First-principles data

Compound & Space group & Method & Volume [A^3/atom] & expt. \\
\hline
U2Hf & P6/mmm & r2SCAN & 20.6 & - \\
SrVI6 & R3 & r²SCAN+rVV10 & 39.6 & - \\
NiCuO$_2$ & P3$_1$21 & r2SCAN & 9.3 & - \\
MgKI$_3$ & P6$_3$/m & r²SCAN+rVV10 & 38.3 & - \\
titanium(IV) oxide & P6$_2$22 & HSE06 & 19.5 & TiO2 (P42/mnm): volume 10.41 Å³/atom (diffraction) \\
Pb$_2$LiNaF$_6$ & P3 & r²SCAN+rVV10 & 14.2 & - \\
MoAgF$_8$ & P2$_1$ & r²SCAN+U & 18.0 & - \\
In$_2$Gd$_4$O$_9$ & C2/m & r2SCAN & 13.8 & - \\